- Sr₂MgTeO₆ (space group P4/mmm), at 6 GPa: SevenNet-0 (machine-learned potential) volume 12.6 Å³ per atom
- ordered Sn₀.₃₇₅Ge₀.₃₇₅Si₀.₂₅ (space group P3m1): DFT-PBEsol volume 26.2 Å³ per atom
- InSc₄YN₆ (space group Cm), -1.5% uniaxial strain along [010]: PET-OMAD-S+D3(BJ) (machine-learned potential) volume 11.5 Å³ per atom
- macedonite (lead titanium oxide): DFT-PBE (remark: doubtful: it relaxed to a cell whose proportions differ from the given one's by over 8%) volume 14.1 Å³ per atom [expt.: volume = 12.63 Å³/atom (diffraction)]